1. tetragonal rubidium magnesium phosphide RbMg4P3 [No. 123]: HSE03 calculated smallest direct gap 2.060 eV
2. InScO3 [P63/mmc], on the lattice of InGaO3: DFT (PBEsol) K0 250 GPa
3. rhombohedral potassium rhodium selenide KRhSe2 [No. 166]: HSE06 hybrid DFT calculated smallest direct gap 1.942 eV, GH 32.76 GPa, Young's modulus (Voigt–Reuss–Hill average) 82.89 GPa, stiffness matrix element C11 132.7 GPa, stiffness matrix element C12 37.58 GPa, stiffness matrix element C13 33.68 GPa
4. tetragonal Cs2KMoBrF5 [No. 107]: GAM maximum spin magnetic moment on a single atom 2.631 Bohr magnetons
5. monoclinic intermetallic Ir4Cu5Pd [No. 10]: AM05 (remark: doubtful: it includes the strain energy of another functional's geometry) mixing enthalpy with respect to R-3m Ir2Pd3 and R-3m Ir2Cu3 -31.80 meV per atom
6. monoclinic ordered Cs0.5K0.5InO [No. 8]: DFT (PBEsol) transverse acoustic velocity vT in polycrystalline form 1.675 km/s, Debye temperature from elastic constants 189.8 K
7. rhombohedral ordered Mg0.2Hg0.2Zn0.6Te [No. 160]: r²SCAN+D3(BJ) electron effective mass 0.09 m_0
8. tetragonal intermetallic Ti2MoAu [No. 123]: PET-OMAD-S (machine-learned potential) formation energy per atom -0.39 eV atom⁻¹
9. Heusler MnCo2Sb [No. 225]: DFT (PBEsol) softest optical mode frequency at q = 0 (negative if unstable) 198.5 1/cm
10. Ta3Rh5 [Amm2]: r2SCAN meta-GGA (remark: doubtful: the average over energy may be far from the value at the Fermi level itself, and can even change the other way) DOS within ~0.2 eV of EF 0.773 states/eV per atom
11. tetragonal ordered AgIn0.5Ga0.5Se2 [No. 82]: HSE06 hybrid DFT calculated energy band gap 1.16 eV [measured: AgIn0.5Ga0.5Se2 (alloy, I-42d): band gap = 1.4 eV (optical transmission edge)]
12. triclinic Mg2Zn3CdS2Se4 [No. 1]: PET-OMat-S (machine-learned potential) V/N 24.4 Å3/atom
13. orthorhombic intermetallic Y2PtAg [No. 38]: DFT (PBEsol) formation energy per atom -0.78 eV atom⁻¹
14. CsNa2SbSe4 [I-42m]: SOGGA11 calculated energy band gap 2.24 eV
15. Sn2ZrF8 [C2/m]: vdW-DF3-opt1 V/N 16.7 Å3/atom
16. orthorhombic barium calcium fluoride BaCa2F6 [No. 71]: DFT (PBEsol) GH 30.20 GPa, Young's modulus (Voigt–Reuss–Hill average) 79.89 GPa, ν (Hill average) 0.323, longitudinal acoustic velocity (polycrystalline average) 5.358 km/s, transverse acoustic velocity vT in polycrystalline form 2.741 km/s
17. monoclinic BiSb3S6 [No. 6]: rVV10 (remark: doubtful) harmonic mean of the directional hole effective masses 0.384 m_0
18. Ba2ZrSnO6 [Fm-3m]: DFT (PBEsol) (remark: without LO-TO splitting) highest-frequency Γ mode without LO–TO splitting 767 1/cm
19. Zr2VWCo2Si4 [C222]: HSE06 hybrid DFT calculated energy band gap 0.00 eV
20. Li2Sr2PAs [P-6m2]: DFT-LDA stiffness matrix element C13 27.41 GPa, stiffness matrix element C33 73.30 GPa, stiffness matrix element C44 41.73 GPa, ν (Hill average) 0.183, longitudinal acoustic velocity (polycrystalline average) 5.210 km/s, transverse acoustic velocity vT in polycrystalline form 3.245 km/s
21. orthorhombic intermetallic VW [No. 65]: mBEEF V/N 14.3 Å3/atom
22. rhombohedral rubidium gold hydride RbAuH2 [No. 166]: HSE06 hybrid DFT V/N 26.1 Å3/atom
23. cubic cesium gold chloride Cs4AuCl3 [No. 221]: MACE-MPA-0 (machine-learned potential) formation energy per atom -1.63 eV atom⁻¹
24. rhombohedral ordered Sc0.5Ga0.5N [No. 166], +1% uniaxial deformation along [0001]: r2SCAN meta-GGA strain energy 1.302 meV per atom, uniaxial stress (tension positive) 4.124 GPa